DFT results

According to GW (G0W0@PBE), Ba₂ZrTiO₆ [No. 99] (initialized in the P4mm phase) has a theoretical direct band gap of 3.969 eV.

At the GW (G0W0@PBE) level, BaSrTi2O6 [R3m] (-1% biaxial strain in the (0001) plane) shows a theoretical direct band gap of 3.478 eV. In experiments on BaSrTi2O6 (alloy, Pm-3m), the smallest direct gap is 3.96 eV (film, optical transmittance).

At the HSE06@PBE level, HfZrS₄ [No. 10] shows a theoretical direct band gap of 1.820 eV.

At the GW (G0W0@LDA) level, HfNF [No. 216] (ε = -3.6% along [111], all other strain components zero) (remark: doubtful: the step to a band edge, which was taken from another method's bands, may not hold here) shows a theoretical direct band gap of 5.742 eV.

At the GGA-PBE level, an ultrathin sheet of InGaSe₂ (-1.5% equibiaxial in-plane strain) shows a theoretical direct band gap of 1.677 eV.

At the HSE level, GeSi₂ [No. 156] shows a theoretical direct band gap of 1.601 eV.

According to HSE, Pb₄MgSe₃Te₂ [No. 160] has a theoretical direct band gap of 1.097 eV.

According to GW (G0W0@PBE), Ge₄SSe₃ [No. 6] (+1% equibiaxial strain in (001)) has a theoretical direct band gap of 1.405 eV.

According to GW (G0W0@PBE), rutile titanium(IV) oxide has a theoretical direct band gap of 3.133 eV. In the lab, it shows a smallest direct gap of 3.2 eV (rutile).

According to GFN1-xTB (tight binding), carborundum [No. 194] has a theoretical direct band gap of 4.148 eV. Experiment gives SiC (cubic, F-43m) a smallest direct gap of 6.0 eV (300 K).

At the GW (G0W0@LDA) level, KPb₂PCl₂ [No. 187] shows a theoretical direct band gap of 1.100 eV.

According to HSE06@PBE, aurous bromide [No. 138] (ε_[100] = +1%, uniaxial) has a theoretical direct band gap of 2.424 eV.